Simulation summary

PET-OMAD-S (machine-learned potential) predicts that tetragonal MgHgTe$_2$ (space group I$\bar{4}$2d) (at 3 GPa) has an average volume per atom of 32 Å³ per atom.
r2SCAN meta-GGA predicts that hexagonal Zr$_5$TiN$_6$ (space group P$\bar{6}$m2) has an average volume per atom of 12 Å³ per atom.
DFT (PBEsol) predicts that Ti5Ga (space group Cmmm) has an average volume per atom of 16 Å³ per atom.
In the lab, unstrained BeO (P63mc) shows a volume of 6.90 Å³/atom (diffraction). SG4 predicts that wurtzite beryllium oxide (space group P6$_3$mc) (uniaxial strain ∥ [1$\bar{1}$00]: -1%) has an average volume per atom of 7 Å³ per atom.
As measured, unstrained ZnAl2Se4 (I-4) has a volume of 23.58 Å³/atom (diffraction). r2SCAN meta-GGA predicts that tetragonal ZnAl$_2$Se$_4$ (zinc aluminum selenide) (space group P$\bar{4}$2m) (uniaxial strain ∥ [110]: +1.5%) has an average volume per atom of 24 Å³ per atom.
EAM (force field) predicts that TaNi5 (space group Cmmm) (-1.5% biaxial strain in the (001) plane) has an average volume per atom of 11 Å³ per atom.
HSEsol gives monoclinic Y$_2$HfN$_3$ (space group C2/m) an average volume per atom of 13 Å³ per atom.
DFT-LDA gives tetragonal Sr$_2$SeH$_2$ (space group I4/mmm) an average volume per atom of 19 Å³ per atom.
r2SCAN+rVV10 predicts that Fe3Se (space group Cmcm) has an average volume per atom of 14 Å³ per atom.
PBEsol+D3(BJ) predicts that rhombohedral CsAlC$_2$O$_6$ (space group R$\bar{3}$) has an average volume per atom of 13 Å³ per atom.
DFT (PBEsol) predicts that GeSi3 (space group Cmcm) (-0.75% biaxial strain in the (001) plane) has an average volume per atom of 20 Å³ per atom.
PET-OMAD-S (machine-learned potential) predicts that tetragonal Cu$_4$As (space group I4/m) (uniaxial strain ∥ [110]: -1.2%) has an average volume per atom of 12 Å³ per atom.
MACE-MPA-0 (machine-learned potential) predicts that tetragonal Cu$_2$NiI$_4$ (space group I$\bar{4}$2m) has an average volume per atom of 31 Å³ per atom.
HSE06 hybrid DFT predicts that SnCaN2 (space group I-42d) has an average volume per atom of 16 Å³ per atom.
DFT (PBEsol) predicts that tetragonal VPdSi$_2$ (space group P4/mmm) has an average volume per atom of 13 Å³ per atom.
As measured, unstrained FeSe2 (Pnnm) has a volume of 16.52 Å³/atom (198 K, diffraction). PET-OMAD-S (machine-learned potential) gives marcasite-type iron diselenide (under biaxial strain of +3% in the (010) plane) an average volume per atom of 17 Å³ per atom.
r2SCAN meta-GGA gives orthorhombic Ag$_2$CuSn (space group Amm2) an average volume per atom of 18 Å³ per atom.
DFT-LDA gives Pt2CuGa (space group P4/mmm) an average volume per atom of 14 Å³ per atom.
DFT-LDA gives TaNi (space group P4/nmm) an average volume per atom of 14 Å³ per atom.
DFT (PBEsol) gives Cs2PbClI4Br (space group I4mm) an average volume per atom of 40 Å³ per atom.
TPSS predicts that CsCl-type rhodium aluminide has an average volume per atom of 13 Å³ per atom.
SCAN+rVV10 predicts that Li5Pd (space group P-62m) has an average volume per atom of 16 Å³ per atom.
MACE-MPA-0 (machine-learned potential) predicts that tetragonal Zr$_3$Ti$_2$Ag (space group P4/mmm) has an average volume per atom of 20 Å³ per atom.
Experiment gives unstrained Bi2GeO5 (Cmc21) a volume of 14.46 Å³/atom (diffraction). r2SCAN meta-GGA gives orthorhombic Bi$_2$GeO$_5$ (space group Cmc2$_1$) (under biaxial strain of +3% in the (001) plane) an average volume per atom of 15 Å³ per atom.